Task: estimate the HSE06 result for a neutral Rb vacancy (7-fold site) in Rb2AgPS4 [P-1] (32-atom cell, chemical potentials of the pure elements) (remark: doubtful: it includes the strain energy of another functional's geometry).
Answer: ΔE_f 3.72 eV

Task: estimate the r²SCAN result for LaCeIr2Ga6 [Amm2] (remark: doubtful).
Answer: electronic density of states near the Fermi level (within about 0.4 eV) 1.062 states/eV per atom

Task: estimate the PBEsol result for Zn2Sn2GeO8(100) [C2/m] (film 5.2 angstroms in thickness).
Answer: specific surface energy 0.29 J m⁻²

Q: What does MS0 give for Ti2HgBr4(010) [C2/m] (film 8.6 angstroms in thickness) (remark: doubtful: it includes the strain energy of another functional's geometry)?
A: The specific surface energy is 0.24 J m⁻².

Task: estimate the PBEsol result for HfV2WN2(110) [P4mm] (film 6.5 angstroms in thickness).
Answer: WF 3.85 eV

Q: What does PBEsol+SOC give for a neutral Ce vacancy in CeNiAs [P-6m2] (supercell of 24 atoms)?
A: The electronic density of states near the Fermi level (within about 0.4 eV) is 2.236 states/eV per atom, the cell spin magnetic moment is 2.442 μ_B, the largest local magnetic moment (spin contribution) is 0.359 μ_B and the max. abs. orbital moment on a single atom is 0.292 μ_B.

Task: estimate the HSE06 result for Sb substituting for Pb in Sr2PbSnO6 [P21/c] (1 in 4) (remark: doubtful: it includes the strain energy of another functional's geometry).
Answer: energy of substitution -2.00 eV

Task: estimate the r²SCAN result for a neutral Zr vacancy in ZrGe [Cmcm] (supercell of 24 atoms).
Answer: electronic density of states near the Fermi level (within about 0.4 eV) 0.382 states/eV per atom

Task: estimate the r²SCAN result for Pb2SnSSe2 [I4/mmm].
Answer: atomic volume 28.0 Å³/atom

Task: estimate the vdW-DF-cx result for BaSrSI2 [P1] (remark: doubtful: it includes the strain energy of another functional's geometry).
Answer: ΔE_mix vs. R-3m Sr2SI2 and R-3m Ba2SI2 5.762 meV per atom

Experiment gives TiAl2 (Cmmm) a volume of 16.09 Å³/atom (diffraction).
Q: What does r²SCAN give for r-TiAl2?
A: The atomic volume is 15.7 Å³/atom.

Task: estimate the rMS-RPBEl result for Cu on the Ni site in B20 NiSi (site fraction 1/16) (remark: doubtful: the average over energy may be far from the value at the Fermi level itself, and can even change the other way).
Answer: electronic density of states near the Fermi level (within about 0.4 eV) 0.370 states/eV per atom

Q: What does BEEF-vdW give for a neutral interstitial O atom in ZrTi4S10 [P-3m1] (45-atom cell, chemical potentials of the pure elements) (remark: doubtful: it includes the strain energy of another functional's geometry)?
A: The ΔE_f is -0.72 eV.

Task: estimate the WC result for AuAsTe(100) [C2/m] (film 11.9 angstroms in thickness) (remark: doubtful).
Answer: electronic density of states near the Fermi level (within about 0.2 eV) 0.413 states/eV per atom

Task: estimate the PET-MAD-S 1.6 (machine-learned potential) result for Ta5Au [Cmmm].
Answer: atomic volume 17.8 Å³/atom

Task: estimate the r²SCAN result for a neutral C interstitial in BaCu2GaS4 [I-42m] (32-atom cell, from the pure elements).
Answer: ΔE_f 2.74 eV

Experiment gives undoped SnS2 (hexagonal, P-3m1) a band gap of 2.22 eV (300 K).
Task: estimate the LDA+SOC result for W on the Sn site in 1T-SnS2 (site fraction 1/9).
Answer: theoretical largest eigenvalue gap in the neighborhood of the Fermi level 0.383 eV and theoretical E_gap (HOMO-LUMO) 0.000 eV

Task: estimate the PET-OMAD-S (machine-learned potential) result for In6N3PAs2 [P31m].
Answer: C44 20.67 GPa, ν_VRH 0.343, empirical Vickers hardness estimate 4.149 GPa, polycrystalline longitudinal elastic wave velocity v_l 4.373 km s⁻¹, transverse sound velocity v_t of the polycrystalline aggregate 2.136 km s⁻¹ and Θ_D (elastic) 259.1 K

Task: estimate the GW (G0W0 from r2SCAN) result for CaAl2Se4(100) [I422] (film 14.9 angstroms in thickness).
Answer: theoretical energy gap 4.60 eV

Task: estimate the GAM result for Pb substituting for In in AuIn [P63/mmc] (1 in 16).
Answer: electronic density of states near the Fermi level (within about 0.4 eV) 0.380 states/eV per atom

Task: estimate the r²SCAN result for neutral antisite Ga on the In sublattice (site 5 of 5) in In5GaP3As3 [Pm] (24-atom cell, chemical potentials of the pure elements).
Answer: ΔE_f 0.05 eV

Task: estimate the rMS-RPBEl result for Cs5AgO2Te [P4/mmm] (remark: doubtful).
Answer: harmonic average of the effective mass of holes over crystal directions 1.783 m₀

Q: What does PBEsol give for MgHg2ZnS4(11-20) [R3m] (film 6.0 angstroms in thickness)?
A: The specific surface energy is 0.40 J m⁻².

Task: estimate the PBEsol result for Ta3Ti2C5 [R-3m].
Answer: electronic density of states near the Fermi level (within about 0.4 eV) 0.292 states/eV per atom